Computed values

- MgZn2SSe2 (space group Immm, No. 71): PBEsol enthalpy of formation -0.72 eV per atom
- In2Al3AsSb4 (space group R3m): LDA (remark: doubtful: it includes the strain energy of another functional's geometry) enthalpy of formation -0.12 eV per atom
- Sc4O4I3Br (space group Cm, No. 8): HSE06+D3(BJ) enthalpy of formation -3.01 eV per atom
- LiZnN (space group R3m, No. 160): LDA enthalpy of formation -0.38 eV per atom [measured: LiZnN (F-43m): formation enthalpy -137 kJ/mol (powder, high-temperature oxide melt drop solution calorimetry)]
- Cu5Sn (space group R32, No. 155): PBEsol enthalpy of formation 0.01 eV per atom
- Sc2SbTe (space group R-3m, No. 166): HSE06 (remark: doubtful: it includes the strain energy of another functional's geometry) enthalpy of formation -1.23 eV per atom
- KLiSnS2 (space group C2/m, No. 12): vdW-DF-cx (remark: doubtful: it includes the strain energy of another functional's geometry) enthalpy of formation -1.04 eV per atom
- CdHgC4N4SeS3 (space group P1, No. 1): r2SCAN enthalpy of formation 0.13 eV per atom
- CsRb3Te2 (space group P-4m2, No. 115): HSE06 enthalpy of formation -1.12 eV per atom
- V3B4 (space group Immm, No. 71): AM05 (remark: doubtful: it includes the strain energy of another functional's geometry) enthalpy of formation -0.90 eV per atom [measured: formation enthalpy -486.6 kJ/mol (298 K)]
- Cd5S2Te3 (space group R3m, No. 160): PET-OMat-S (machine-learned potential) enthalpy of formation -0.49 eV per atom
- Ti2SiGe (space group P2/m, No. 10): PBEsol enthalpy of formation -0.57 eV per atom
- Nb2MoIr (space group Fm-3m, No. 225): MS2 enthalpy of formation -0.27 eV per atom
- MgCu2In2S5 (space group Cm): r2SCAN enthalpy of formation -0.84 eV per atom
- NbTi5C6 (space group P-3m1, No. 164): LDA (remark: doubtful: it includes the strain energy of another functional's geometry) enthalpy of formation -0.94 eV per atom
- La2ZnPtO6 (space group R-3, No. 148): r2SCAN+rVV10 enthalpy of formation -2.51 eV per atom
- Ti4RhCu3 (space group P4mm, No. 99): mBEEF enthalpy of formation -0.29 eV per atom
- AlGa2Ge (space group P4/mmm, No. 123): WC enthalpy of formation 0.08 eV per atom
- Ag2CdGeSe2Te2 (space group Fmm2, No. 42): PET-MAD-S 1.6 (machine-learned potential) enthalpy of formation -0.28 eV per atom
- Zn2SnSe4 (space group P-42m): AM05 enthalpy of formation -0.46 eV per atom
- LaPd5Al2 (space group I4/mmm, No. 139): SCAN (remark: doubtful: it includes the strain energy of another functional's geometry) enthalpy of formation -0.99 eV per atom
- Mg6ZnGa (space group Pm-3, No. 200): PBEsol enthalpy of formation -0.03 eV per atom
- NbIrPb (space group F-43m): PET-MAD-S 1.6 (machine-learned potential) enthalpy of formation -0.26 eV per atom
- ScZnIn (space group F-43m, No. 216): WC enthalpy of formation -0.36 eV per atom
- In2Ga2Se3Te (space group Cm, No. 8): SCAN+rVV10 enthalpy of formation -0.52 eV per atom
- Lu3GaAlN5 (space group I4mm): PET-OMat-S (machine-learned potential) enthalpy of formation -1.25 eV per atom
- Y2H2O2SeS (space group Pm, No. 6): mBEEF (remark: doubtful: it includes the strain energy of another functional's geometry) enthalpy of formation -2.18 eV per atom
- Ga4Al2BP7 (space group R3m): HSE06 (remark: doubtful: it includes the strain energy of another functional's geometry) enthalpy of formation -0.45 eV per atom
- TiRuSi (space group I4mm, No. 107): RPA@r2SCAN enthalpy of formation -0.56 eV per atom
- ScTi3N4 (space group Cmmm, No. 65): OFR2 enthalpy of formation -2.03 eV per atom
- SrMgPtGe2 (space group I-4m2, No. 119): r2SCAN+SOC enthalpy of formation -0.69 eV per atom
- Sc2SnSe2S2 (space group Cm, No. 8): r2SCAN enthalpy of formation -1.58 eV per atom